DFT results

Y₂WO₆ in I4̄2m, tetragonal by r²SCAN => magnetization M 0.00 μB per atom
NdNiSi₂ in Cmcm, orthorhombic by r²SCAN => volume per atom 17.2 Å³ per atom
La3CuGaS7 in P63 by r²SCAN => volume per atom 22.8 Å³ per atom
Li3Mg2SbTe2 in P3m1 by HSE06 => theoretical smallest direct gap 2.64 eV
ZnAl2Se4 in Fd-3m by r2SCAN+rVV10 => volume per atom 21.0 Å³ per atom [experiment: ZnAl2Se4 (I-4): volume = 23.58 Å³/atom (diffraction)]
beta-Li3TaO4 in C2/c, start: r²SCAN by G₀W₀@r2SCAN => smallest direct energy gap from single-shot GW with r²SCAN orbitals and eigenvalues 7.28 eV, difference between the direct and fundamental band gaps (G0W0 from r2SCAN) 0.07 eV [experiment: smallest direct gap = 4.85 eV (diffuse reflectance)]
1T-VCl2 in P-3m1 by r2SCAN+rVV10 => max. atomic moment 2.42 μ_B, magnetization 0.00 T, energy of the lowest non-ferromagnetic order relative to the ferromagnetic state -57 meV per magnetic atom
H in Cu containing 1000 ppm of vacancies at 136 °C and +1.5 GPa by VASP (PBEsol) (remark: positive pressure is hydrostatic tension) => migration barrier 0.399 eV, binding energy at the trapping site 0.268 eV, log10 of the apparent diffusion coefficient in m²/s -12.46
KBrCl₂ in Pnma, orthorhombic by r2SCAN+rVV10 => theoretical smallest direct gap 2.84 eV
La₃ThON₃(100) in Pm3̄m, cubic by r²SCAN => surface energy γ 0.87 J/m2
LaPdGa₂ in Cmcm, orthorhombic by r²SCAN => volume per atom 20.3 Å³ per atom
SrAl2Se4 in Cccm by HSE06 => theoretical bandgap energy 4.10 eV
GaSe:Cd,O ([Cd] = 10^18.3 cm⁻³, [O] = 10^20.3 cm⁻³) grown at 900 °C with anion share 1 by HSE06 defect and phase energies in mass-action equilibrium => log10 of the solid solubility limit in atoms/cm³ 17.40, supersaturation (μ − μ_sat) 0.361 eV
Sr₂CuO₂I in Pmmn, orthorhombic by r2SCAN+rVV10 => volume per atom 25.0 Å³ per atom
Sr2OsH6 in Fm-3m by the study of doping limits (r2SCAN, against HSE06's band edges) => n-type doping limit (E_CBM − E_F) -0.33 eV, VBM-referenced Fermi energy at the hole-doping limit 0.69 eV
Si in +2.5% strained Ge(001) in the presence of Bi (Δμ = −0.04 eV) by r²SCAN => surface free energy 0.342 J/m2, Δμ at which the surface clears -0.766 eV, averaged surface stress -0.135 N/m, distance to the nearest boundary in the phase diagram 0.73 eV, energy change upon segregation ΔE_seg 0.0743 eV